Calculated properties

Calculations on orthorhombic Zr3Ga (No. 59) with LDA yield a ΔHf of -0.3 eV atom⁻¹. With PBEsol, we obtain for tetragonal BaSrMoWO8 (No. 119) a static k value of 7. With WC, we obtain for HfZr3C4 (Pm-3m) (on the lattice of HfNb3C4) a density of states within about 0.2 eV of the Fermi energy of 0.136 states/eV per atom. Calculations on monoclinic Rh4IrPtCu6 (No. 8) with r2SCAN+SOC yield a volume of 13 Å³/atom. With PBEsol, we obtain for monoclinic Ag2ZnSiS3Se (No. 8) a volume of 21 Å³/atom. Calculations on tetragonal AuPd5As (No. 123) with PBEsol (remark: without LO-TO splitting) yield a highest optical phonon frequency at Γ of 243 cm-1. With r2SCAN, we obtain for tetragonal SrYRu2Ge2 (No. 99) a density of states within about 0.2 eV of the Fermi energy of 0.626 states/eV per atom, a direction-averaged Drude plasma frequency of 2.366 eV, an ωp (basal plane) of 2.402 eV, an ωp ∥ c of 2.292 eV, a ρ0λ averaged over transport directions of 24.37 10⁻¹⁶ Ω m² and a ρλ perpendicular to the c-axis of 23.44 10⁻¹⁶ Ω m². Calculations on orthorhombic As2S2Se (No. 58) with PBEsol yield a K0 of 29 GPa. With vdW-DF3-opt2, we obtain for BaCF (C2/m) a ΔHf of -2.0 eV atom⁻¹. With SOGGA, we obtain for tetragonal Ba2CoAuN (No. 123) a K0 of 71 GPa. Calculations on trigonal Ta2W7 (No. 164) with LAK yield a density of states within about 0.2 eV of the Fermi energy of 0.313 states/eV per atom. With r2SCAN+D3(BJ)+SOC, we obtain for orthorhombic Cd2HgZnTe2SeS (No. 25) a volume of 29 Å³/atom. With HSE06, we obtain for rhombohedral Sc3Al2AgSe8 (No. 160) a calculated E_gap of 1.1 eV. With LDA, we obtain for rhombohedral YIrH6 (No. 166) a K0 of 95 GPa. Calculations on monoclinic CsKIn2O2 (No. 8) (under +1.2% shear between [001] and [010]) with HSE06 yield a calculated E_gap of 1.2 eV. With HSE03, we obtain for YGa2Si2 (C2/m) a calculated E_gap of 0.0 eV. With r2SCAN, we obtain for orthorhombic KAlS3 (No. 36) a CBM effective mass of 0.80 m0. Calculations on monoclinic NaLi3Be2Te3S (No. 8) with PET-MAD-S 1.6 (machine-learned potential) yield a max. Γ phonon freq. (computed cell) of 547.3 cm-1. With SOGGA, we obtain for monoclinic Sn4SiGe3 (No. 8) (uniaxial [001] strain of +1%) a volume of 28 Å³/atom. Experiment gives Ta2Co (I4/mcm) a volume of 15.49 Å³/atom (diffraction). Calculations on tetragonal Ta2Co (No. 140) with LDA yield a volume of 15 Å³/atom. Calculations on hexagonal HfTe (No. 187) (under 2 GPa) with TM yield a density of states within about 0.2 eV of the Fermi energy of 0.114 states/eV per atom. Calculations on tetragonal GaAl2P3 (No. 119) (under 0.5 GPa) with PBE0 yield a calculated E_gap of 2.9 eV. With rVV10, we obtain for orthorhombic Au2Al (No. 36) a density of states within about 0.2 eV of the Fermi energy of 0.295 states/eV per atom. In the lab, HfSe2 (1T, P-3m1) at ambient pressure shows a smallest direct gap of 2.02 eV (reflectivity). With HSE06+D3(BJ), we obtain for 1T-HfSe2 (P-3m1) (at 3 GPa) a calculated Eg^dir of 1.786 eV.